Computed values

ZrTaNbN3 (space group Imm2) by PET-OMAD-S (machine-learned potential) -> wavenumber of the lowest-lying optical phonon at the Brillouin zone centre (negative if imaginary) -107.8 cm-1
WO<sub>3</sub> (space group P-42<sub>1</sub>m, #113), +1% uniaxial strain along [110] by MACE-MPA-0 (machine-learned potential) -> wavenumber of the lowest-lying optical phonon at the Brillouin zone centre (negative if imaginary) 35.51 cm-1
HgI2, sheet by DFT (LDA) -> wavenumber of the lowest-lying optical phonon at the Brillouin zone centre (negative if imaginary) 20.65 cm-1
15R-SiC by DFT-r2SCAN -> wavenumber of the lowest-lying optical phonon at the Brillouin zone centre (negative if imaginary) 170.5 cm-1, average ε<sub>∞</sub> 6.612, long-wavelength index of refraction (isotropic average) 2.571, Δn (n<sub>e</sub> − n<sub>o</sub>) 0.043 [experiment: electronic permittivity 6.52 (15R, in the basal plane, 300 K), refractive index 2.65 (15R, in the basal plane); SiC (15-layer polytype, R3m): size of the birefringence 0.0474 (doped, at 584 nm, interference fringes in a prism)]
ordered Ta<sub>3</sub>Ga<sub>0.5</sub>Al<sub>0.5</sub> (space group Pm-3, #200) by PET-OMat-S (machine-learned potential) -> wavenumber of the lowest-lying optical phonon at the Brillouin zone centre (negative if imaginary) 67.29 cm-1
HfC (space group P63mc), -1.5% biaxial strain in the (0001) plane, other dimensions held by DFT-PBE -> wavenumber of the lowest-lying optical phonon at the Brillouin zone centre (negative if imaginary) 68.98 cm-1
Li<sub>2</sub>NiCuO<sub>4</sub> (space group I-4m2, #119) by PET-OMat-S (machine-learned potential) -> wavenumber of the lowest-lying optical phonon at the Brillouin zone centre (negative if imaginary) 163.3 cm-1
PtCo<sub>2</sub>NiSi<sub>8</sub> (space group R3m, #160) by PET-OMat-S (machine-learned potential) -> wavenumber of the lowest-lying optical phonon at the Brillouin zone centre (negative if imaginary) 54.12 cm-1
YZrPt<sub>4</sub> (space group F-43m, #216) by PET-OMat-S (machine-learned potential) -> wavenumber of the lowest-lying optical phonon at the Brillouin zone centre (negative if imaginary) -46.12 cm-1
CuScGaC2 (space group P-4m2) by DFT-PBEsol -> wavenumber of the lowest-lying optical phonon at the Brillouin zone centre (negative if imaginary) -32.85 cm-1
anatase HfO<sub>2</sub>, +0.5% biaxial strain in the (001) plane by DFT-PBEsol -> wavenumber of the lowest-lying optical phonon at the Brillouin zone centre (negative if imaginary) 116.8 cm-1
ordered Al<sub>0.5</sub>In<sub>0.5</sub>N (space group P3m1, #156) by DFT-PBE -> wavenumber of the lowest-lying optical phonon at the Brillouin zone centre (negative if imaginary) 144.3 cm-1
Ta<sub>3</sub>Sn (space group Pm-3n, #223) by MACE-MPA-0 (machine-learned potential) -> wavenumber of the lowest-lying optical phonon at the Brillouin zone centre (negative if imaginary) 60.10 cm-1
trigonal Te (space group P3<sub>1</sub>21, #152) by r²SCAN+D4 -> wavenumber of the lowest-lying optical phonon at the Brillouin zone centre (negative if imaginary) 86.97 cm-1
ordered Ta<sub>0.5</sub>Nb<sub>0.5</sub>S<sub>4</sub> (space group P422, #89) by PET-OMat-S (machine-learned potential) -> wavenumber of the lowest-lying optical phonon at the Brillouin zone centre (negative if imaginary) 117.5 cm-1
ZnTiO<sub>2</sub>Cl<sub>2</sub> (space group Pmm2, #25) by PBE+D3(BJ) -> wavenumber of the lowest-lying optical phonon at the Brillouin zone centre (negative if imaginary) 12.72 cm-1